quadruple perovskite CaCu3Mn4O12: calculated and measured properties

### Volume
| source | value | notes |
|---|---|---|
| measured | 9.49 Å³/atom | diffraction |
| PET-OMat-S (machine-learned potential) | 10.09 Å³/atom | calculated |
| r²SCAN | 9.26 Å³/atom | calculated |
| r²SCAN+U | 9.33 Å³/atom | calculated |
| GGA-PBE | 9.5 Å³/atom | calculated |

### Lattice constant a
| source | value | notes |
|---|---|---|
| measured | 7.241 Å | cubic perovskite-like, X-ray diffraction |
| r²SCAN | 7.214 Å | calculated |
| GGA-PBE | 7.251 Å | calculated |

### Curie temperature
| source | value | notes |
|---|---|---|
| measured | 355 K | A-site-ordered perovskite |
| r²SCAN | 202 K | calculated |